First-principles data

- Pd3Ru3Ta2 (Pmmm, #47): linear response in PBEsol, with spin-orbit coupling electron-phonon coupling constant λ including spin-orbit coupling 0.30
- SnCd2SiP4 (I-4, #82): r2SCANh calculated minimum direct energy gap 2.11 eV, calculated band-gap energy (incl. SOC) 2.10 eV, mass density 4.44 g/cm^3, energy relative to competing phases 4 meV atom⁻¹
- FeTiO3 (iron(II) titanate) (Cc, #9): r2SCAN+U with independent particles and r2SCAN+U's gap polarization anisotropy of the absorption onset 0.04 eV, electronic contribution to the relative permittivity at the independent-particle level 6.03, optical absorption coefficient α at 589 nm 10.72 per μm, theoretical maximum solar cell efficiency for a film 30 nm thick 9.4 %
- PbSrGeO5 (P-1, #2), temperature: 300: Boltzmann equation in r2SCAN κl,avg at room temperature (r²SCAN) 1.67 W/m·K, 300 K lattice thermal conductivity (LTC) in the lowest-κ direction from r2SCAN Boltzmann transport calculations 1.34 W/m·K, κph anisotropy ratio (max/min, 300 K, r2SCAN-BTE) 1.44, mean fractional phonon linewidth ⟨Γ/ω⟩ at room temperature from r²SCAN 4.9 %, proportion of κL due to wave-like phonon tunnelling at room temperature (Boltzmann equation, r2SCAN) 22.00 %
- beta-gallium oxide (C2/m, #12): DFT (r2SCAN) K0 182 GPa; vs experiment: bulk modulus 182.6 GPa (single crystal, resonant ultrasound spectroscopy)
- AuMgCuSiTe4 (I-4, #82): Boltzmann equation in r2SCAN+rVV10 proportion of κL due to wave-like phonon tunnelling at room temperature (Boltzmann equation, r2SCAN) 19.06 %, κph anisotropy ratio (max/min, 300 K, r2SCAN-BTE) 1.78, 300 K lattice thermal conductivity (LTC) in the lowest-κ direction from r2SCAN Boltzmann transport calculations 0.35 W/m·K, mean relative spectral width of the phonon modes at room temperature from Boltzmann transport theory at the r²SCAN level 5.63 %, average κL at room temperature (BTE, r2SCAN) 0.54 W/m·K
- LaCuOTe (lanthanum copper oxytelluride) (P4/nmm, #129): DFT (r2SCAN) mass density 7.03 g/cm^3, energy relative to competing phases 9 meV atom⁻¹, cohesive energy Ec 5.32 eV per atom
- Tb2Sn2O7 (terbium stannate) (Fd-3m, #227): DFT (r2SCAN) V/N 12.8 Å3/atom
- CrAlO3 (R-3, #148), temperature: 300: hybrid DFT (HSE06) (remark: without scattering by spins) κL along the highest-κL direction (BTE, HSE06, 300 K) 34.11 W/m·K, average isotopically pure lattice thermal conductivity at room temperature (BTE, HSE06) 33.24 W/m·K, lattice thermal conductivity along the a axis at room temperature from the Boltzmann transport equation with HSE06 32.46 W/m·K, phononic thermal conductivity κph parallel to the crystallographic b axis at room temperature from the BTE at the HSE06 level 32.46 W/m·K, HSE06 lattice thermal conductivity κ_lat in the c direction at room temperature from the phonon Boltzmann equation 34.11 W/m·K
- NiTa2As (P21/m, #11): DFT (r2SCAN) ρ(300 K) 39.0 micro-ohm cm
- K4ZnAs2 (R-3m): HSE06+D3 magnetic moment per atom 0.00 μ_B/atom
- CuZn2GaS4 (I-42m): r2SCAN+rVV10 K0 85 GPa